DFT results

## GdO (space group P3m1)
r²SCAN+rVV10 results
average volume per atom: 17.5 Å3/atom

## C2PaZr (space group R-3m)
DFT (r2SCAN) results
average volume per atom: 14.9 Å3/atom

## Al13Ge2Zr5 (space group I-4)
DFT (r2SCAN) results
average volume per atom: 17.2 Å3/atom

## AgHgMgS4Tl (space group I-4)
DFT (r2SCAN) results
average volume per atom: 25.0 Å3/atom

## SnTe27Zn26 (space group Cm), NM calculation
r²SCAN+rVV10 results
average volume per atom: 28.6 Å3/atom

## ordered TlIn0.75Al0.25S2 (space group Cc)
r²SCAN+rVV10 results
average volume per atom: 26.8 Å3/atom

## PbS (space group C2/m)
r²SCAN+rVV10 results
average volume per atom: 30.5 Å3/atom
experiment: PbS (Fm-3m): volume = 25.91 Å³/atom (150 K, diffraction)

## Os4ZnAl6Si (space group P2)
DFT (r2SCAN) results
average volume per atom: 13.6 Å3/atom

## O7P2V (space group P21)
r²SCAN+U results
average volume per atom: 12.6 Å3/atom
experiment: volume = 12.38 Å³/atom (diffraction)

## Nd3Cu2Hf(PO4)(SO4)3(TeO3)4 (space group P1)
r²SCAN+U results
average volume per atom: 13.7 Å3/atom

## Ba3O7V2 (space group I4/mmm)
r²SCAN+U results
average volume per atom: 14.0 Å3/atom

## Pd15BeZnBi7 (space group P1)
DFT (r2SCAN) results
average volume per atom: 18.1 Å3/atom

## Ba2InRh2 (space group C2/c)
DFT (r2SCAN) results
average volume per atom: 26.9 Å3/atom

## NiAu2Ga6 (space group P-3m1)
DFT (r2SCAN) results
average volume per atom: 17.5 Å3/atom

## B6Ga (space group C2/m)
DFT (r2SCAN) results
average volume per atom: 8.9 Å3/atom

## Al5O12Sc3 (space group Ia-3d)
DFT (r2SCAN) results
average volume per atom: 9.9 Å3/atom